First-principles data

With r2SCAN meta-GGA, we obtain for Ti$_{2}$CN (space group P4/mmm, no. 123) a (s$_{11}$ + s$_{12}$) at T = 0 K of 1.59 1/TPa, a compliance coefficient S13 (0 K) of -0.37 1/TPa and a compliance coefficient S33 (0 K) of 1.95 1/TPa.

Calculations on K2ZnSb(SH)S3 (space group P-1) with r2SCAN meta-GGA yield a cell volume per atom of 24.8 Å^3/atom.

Calculations on valence-band holes in ordered PbZr$_{0.5}$Ti$_{0.5}$O$_{3}$ (space group Cm, no. 8) with r²SCAN with spin–orbit coupling yield a 900 K Seebeck coefficient when doped to 1e+18 carriers per cubic centimeter of 664 uV/K, a 900 K Seebeck coefficient when doped to 1e+19 carriers per cubic centimeter of 467 uV/K, a 900 K Seebeck coefficient when doped to 1e+20 carriers per cubic centimeter of 283 uV/K and a 900 K Seebeck coefficient when doped to 1e+21 carriers per cubic centimeter of 146 uV/K.

Calculations on Cu2ZnGeTe2S2 (space group C2) with r2SCAN meta-GGA yield a d$_{NN}$(Cu–S) of 2.28 Å, a d$_{NN}$(Ge–S) of 2.31 Å, a d$_{NN}$(Zn–S) of 2.37 Å and a d$_{NN}$(Cu–Te) of 2.57 Å.

Calculations on Ti$_{3}$O$_{5}$ (titanium oxide) (space group C2/m, no. 12) with r²SCAN+U (remark: without LO-TO splitting) yield an ω$_{max}$(Γ) of 752 cm-1.

With r²SCAN+rVV10, we obtain for Ba$_{3}$BiN (barium bismuth nitride) (space group P6$_{3}$/mmc, no. 194) (remark: without LO-TO splitting) an ω$_{max}$(Γ) of 447 cm-1.

With r2SCAN meta-GGA, we obtain for orthorhombic RuB$_{2}$ (T/K = 600) a 100 × F$_{cubic}$/F$_{harmonic}$ at classical thermal displacements of 19, a percent of heat-carrying phonon scattering due to four-phonon processes of 10 and a coherence contribution to lattice thermal conductivity in percent of 1.

With r²SCAN+rVV10, we obtain for Gd$_{2}$GeI$_{2}$ (space group P$\bar{3}$m1, no. 164) a phonon contribution to the Helmholtz free energy (T = 50 K) of 18 meV per atom, a phonon contribution to the Helmholtz free energy (T = 100 K) of 11 meV per atom, a phonon contribution to the Helmholtz free energy (T = 200 K) of -18 meV per atom, a phonon contribution to the Helmholtz free energy (T = 298 K) of -59 meV per atom, a phonon contribution to the Helmholtz free energy (T = 600 K) of -228 meV per atom and a phonon contribution to the Helmholtz free energy (T = 1000 K) of -512 meV per atom.

With r2SCAN meta-GGA, we obtain for RbPt$_{2}$S$_{3}$ (rubidium platinum sulfide) (space group R$\bar{3}$m, no. 166) (T/K = 600) a κ-weighted median phonon group velocity for transport along the most conductive direction of 1.3 km/s and a median lifetime of phonons carrying heat along the best-conducting direction of 4.2 ps.

Calculations on Ca$_{2}$ZrMoO$_{6}$ (calcium zirconium molybdenum oxide) (space group P2$_{1}$/c, no. 14) with r²SCAN+U and HSE06 yield a max. polar LO freq. of 746 cm-1.

With r2SCAN meta-GGA, we obtain for the Nd-Zn compound NdZn$_{5}$ (space group P6/mmm, no. 191) a temperature coefficient of resistance (TCR) at 300 K of 0.35 % per K, an electrical resistivity at 77 K of 5.3 uOhm cm, a lowest 8 nm nanowire resistivity among the three axes at 300 K of 30 uOhm cm, a current-weighted electron mean free path at 300 K of 6.8 nm, a τ$_{Drude}$ (300 K) of 8.6 fs and an electron thermal conductivity k$_{e}$ at 300 K (WF law) of 27 W/m-K.

Calculations on ZnAu2O4 (space group I41/amd) with r2SCAN meta-GGA (remark: without LO-TO splitting) yield an ω$_{max}$(Γ) of 708 cm-1.

With r²SCAN with spin–orbit coupling, we obtain for electrons in Li2TeO3 (space group C2/c) a 300 K Seebeck coefficient when doped to 1e+18 carriers per cubic centimeter of -632 uV/K, a 300 K Seebeck coefficient when doped to 1e+19 carriers per cubic centimeter of -434 uV/K, a 300 K Seebeck coefficient when doped to 1e+20 carriers per cubic centimeter of -236 uV/K and a 300 K Seebeck coefficient when doped to 1e+21 carriers per cubic centimeter of -55 uV/K.

Calculations on Mg2ZrSnO6 (space group R3) with r2SCAN meta-GGA yield a single-crystal elastic constant C15 of -3.9 GPa.

With r2SCAN meta-GGA, we obtain for AgAlS$_{2}$ (silver aluminum sulfide) (space group P3m1, no. 156) a maximum energy harvesting figure of merit of 13.9 GPa.

With r²SCAN and PBEsol+U, we obtain for BiIn$_{2}$IrO$_{8}$ (bismuth indium iridium oxide) (space group Cmmm, no. 65) a static ε$_{r}$ of 20.5.

Calculations on conduction electrons in Ca$_{2}$PO$_{3}$N (space group Pnma, no. 62) with r²SCAN with spin–orbit coupling yield a 900 K Seebeck coefficient when doped to 1e+18 carriers per cubic centimeter of -634 uV/K, a 900 K Seebeck coefficient when doped to 1e+19 carriers per cubic centimeter of -437 uV/K, a 900 K Seebeck coefficient when doped to 1e+20 carriers per cubic centimeter of -256 uV/K and a 900 K Seebeck coefficient when doped to 1e+21 carriers per cubic centimeter of -129 uV/K.

Calculations on CdBeSe2 (space group Cm) (at 600 K) with r2SCAN meta-GGA yield a κ$_{L}$,a of 2.5 W/m-K, a κ$_{L}$,b of 3.5 W/m-K and a κ$_{L}$ along c of 2.9 W/m-K.

With r2SCAN meta-GGA, we obtain for two-layer pseudowollastonite (CaSiO$_{3}$) a mean Ca on-site force constant of 115 N/m, a mean Si on-site force constant of 773 N/m and a mean O on-site force constant of 317 N/m.

Calculations on holes in Ba4SrSn5O15 (space group P4/mmm) with r²SCAN with spin–orbit coupling yield a 300 K Seebeck coefficient when doped to 1e+18 carriers per cubic centimeter of 681 uV/K, a 300 K Seebeck coefficient when doped to 1e+19 carriers per cubic centimeter of 484 uV/K, a 300 K Seebeck coefficient when doped to 1e+20 carriers per cubic centimeter of 299 uV/K and a 300 K Seebeck coefficient when doped to 1e+21 carriers per cubic centimeter of 135 uV/K.

With r²SCAN and PBEsol+U, we obtain for ScNiON (space group P4/mmm, no. 123) a static ε$_{r}$ of 26.6.

With r²SCAN+U and HSE06, we obtain for MgFeCrO$_{4}$ (magnesium iron chromium oxide) (space group Imma, no. 74) a strongest IR peak position of 435 cm-1, an absolute infrared intensity of the most intense band of 1059 km/mol, a ΣI_IR of 5052 km/mol and a max. polar LO freq. of 707 cm-1.

Calculations on InTe (indium telluride) (space group R3m, no. 160) with r²SCAN+rVV10 yield a maximum phonon frequency of 206 cm-1, a ⟨ω$_{ph}$⟩ of 107 cm-1, a Θ$_{D}$ from the first moment of the phonon DOS of 205 K, a largest phonon band gap of 33 cm-1, an energy of zero-point lattice vibrations of 19.9 meV per atom and a c$_{v}$ at 298 K of 0.200 kJ/(kg K). In the lab, InTe (I4/mcm) shows a Debye temperature of 169 K (single crystal, calorimetric, T^3 term of the specific heat).

Calculations on Mn$_{3}$WO$_{6}$ (manganese tungsten oxide) (space group R$\bar{3}$, no. 148) with r²SCAN+U yield a √⟨u²⟩ per Cartesian component for Mn at 298 K of 0.086 Å, a √⟨u²⟩ per Cartesian component for W at 298 K of 0.071 Å and a √⟨u²⟩ per Cartesian component for O at 298 K of 0.091 Å.